First-principles data

Q: What does SevenNet-0 (machine-learned potential) give for Ni6BSi2 (P-62m, No. 189) (+0.5% isotropic strain within the (0001) plane)?
A: The average volume per atom is 10 Å3/atom.
As measured, unstrained Ni6BSi2 (P-62m) has a volume of 10.38 Å³/atom (diffraction).

Q: What does PBEsol give for an isolated sheet of ZrSe2?
A: The electron affinity (EA) is 5.2 eV.

Task: estimate the CHGNet 0.3.0 (machine-learned potential) result for Ti4InAlO2 (P-6m2, No. 187) (+1.6% isotropic strain within the (10-10) plane).
Answer: average volume per atom 14 Å3/atom

Task: estimate the MACE-MPA-0+D3(BJ) (machine-learned potential) result for K2SrH2Br2 (P4/mmm, No. 123).
Answer: C11 37.41 GPa, C12 6.60 GPa, C13 -2.28 GPa, C33 6.07 GPa and C44 -4.33 GPa

Q: What does PET-MAD-S 1.6 (machine-learned potential) give for Pb2SSe (C2/m, No. 12)?
A: The ΔEf is -0.7 eV per atom.

Task: estimate the PBE result for CsAuAgCl3 (Ama2, No. 40).
Answer: longest Au bond length in the first coordination shell 2.332 Å

Q: What does PBEsol give for Ba2TiNbTe6 (P-3m1, No. 164)?
A: The average volume per atom is 31 Å3/atom.

Q: What does HSEsol give for GaAlBN3 (P3m1, No. 156)?
A: The computed minimum direct band gap is 4.737 eV.

Q: What does CHGNet 0.3.0 (machine-learned potential) give for RhPt2 (P-3m1, No. 164)?
A: The average volume per atom is 15 Å3/atom.

Q: What does PBEsol give for AlGaMgO4 (R3m, No. 160)?
A: The harmonic mean of the directional hole effective masses is 1.016 m₀.

Task: estimate the LDA result for MnS (P4/nmm, No. 129) (at a pressure of 2 GPa).
Answer: DOS near EF (about ±0.2 eV) 0.848 states/eV per atom, average electron speed at the Fermi level 2.534 10⁵ m/s, degree of spin polarisation around EF -22.70 % and maximum local spin moment 0.983 μ_B
In the lab, MnS (α, Fm-3m) at ambient pressure shows an ordered moment of 5 μB (for Mn, low temperature, neutron diffraction).

Task: estimate the PBE+D3 result for Ag4AsF (R-3m, No. 166) (remark: doubtful: it includes the strain energy of another functional's geometry).
Answer: ΔEf -0.2 eV per atom

Q: What does PET-OMAD-S (machine-learned potential) give for β-Lu2Si2O7 (lattice parameters set to In2Si2O7 values) (remark: without LO-TO splitting)?
A: The highest Γ-point phonon frequency is 1107 cm-1.

Q: What does LAK give for MgPbO2 (P4/nmm) (-1.6% uniaxial strain along [001])?
A: The average volume per atom is 19 Å3/atom.

Q: What does PBE give for InGaSb2 (P3m1, No. 156) (remark: without LO-TO splitting)?
A: The highest Γ-point phonon frequency is 195 cm-1.

Q: What does PBE give for In8PAs7 (R3, No. 146) (uniaxial strain ∥ [1-100]: +1.5%, transverse dimensions constant)?
A: The computed Eg is 0.0 eV.

Task: estimate the MACE-MPA-0 (machine-learned potential) result for ZrHfO4 (I-4m2).
Answer: average volume per atom 15 Å3/atom

Task: estimate the PBE result for hcp Co (P6_3/mmc, No. 194).
Answer: softest optical mode frequency at q = 0 (negative if unstable) 151.1 cm-1

Q: What does PBE give for PdPtGe (Pm, No. 6) (+1.6% isotropic strain within the (010) plane)?
A: The longest Pt bond length in the first coordination shell is 2.970 Å and the out-of-plane strain normal to (010) is -2.825 %.

Q: What does PBEsol give for Pd3Ta (I4/mmm, No. 139) (lattice parameters set to Pd3Cu values)?
A: The incompressibility is 342 GPa.

Q: What does PBE give for ScGaSi2O7 (C2, No. 5)?
A: The average distance from the Ga site to its 6 nearest neighbors is 2.033 Å.

Task: estimate the PBEsol result for MnSiN2 (Pna21) (-1% biaxial strain in the (010) plane).
Answer: harmonic mean of the directional hole effective masses 1.168 m₀, maximum local spin moment 3.889 μ_B, elastic strain energy 2.355 meV per atom and average in-plane stress (tensile positive) -3.491 GPa

Q: What does EAM (force field) give for W4Ag3 (Fmm2, No. 42)?
A: The average volume per atom is 17 Å3/atom.

Task: estimate the PBEsol result for SnSiO4 (Cmmm, No. 65) (-2% isotropic strain within the (001) plane).
Answer: a-axis length 6.150 Å, cell parameter along the b axis 6.308 Å, lattice parameter c 2.999 Å, density 6.017 g/cm3, mean nearest-neighbour (NN) spacing 1.823 Å and shortest Si nearest-neighbour distance 1.726 Å